First-principles data

| Compound | Symmetry | System | Method | Volume [Å³/atom] | experiment |
|---|---|---|---|---|---|
| HfIrRh2 | No. 123 | - | rev-vdW-DF2 | 15.1 | - |
| CuAu-ordered GaAlN2 | No. 115 | at 4 GPa | r²SCAN | 10.7 | - |
| chromium phosphide | No. 109 | - | HSEsol | 11.5 | CrP (Pnma): volume 12.47 Å³/atom (diffraction) |
| Al4P2AsSb | No. 160 | +1.5% biaxial strain in the (0001) plane | GFN1-xTB (tight binding) | 22.7 | - |
| Ti6Zn2C | No. 123 | - | HSE06 | 15.1 | - |
| RuNi2Al3 | No. 123 | - | PET-OMAD-S (machine-learned potential) | 12.3 | - |
| zinc-blende CdS | F-43m | +0.5% uniaxial strain along [001] | rVV10 | 26.2 | unstrained CdS (F-43m): volume 24.81 Å³/atom (diffraction) |
| SrCaSb2O4Cl2 | No. 38 | - | r²SCAN | 18.1 | - |
| NiSn | No. 221 | - | HSE06 | 15.8 | NiSn (P63/mmc): volume 18.18 Å³/atom (diffraction) |
| Ca3Hg2Ga | P4/mmm | - | r²SCAN | 25.8 | - |
| NbW2Mo9 | No. 71 | +0.75% biaxial strain in the (010) plane | PBEsol | 15.7 | - |
| W2RuIr | No. 139 | - | LDA | 14.4 | - |
| Mg3CdSSeTe2 | No. 8 | - | PET-MAD-S 1.6 (machine-learned potential) | 29.3 | - |
| LaTiNi2Ge2 | No. 164 | - | HSEsol+SOC | 16.8 | - |
| Ag2ZnSiS4 | I-4 | -0.8% uniaxial strain along [110] | r2SCAN+D3(BJ)-ATM | 20.5 | - |
| Pb4S2SeTe | P4mm | +3% uniaxial strain along [100] | MS-PBEl | 30.4 | - |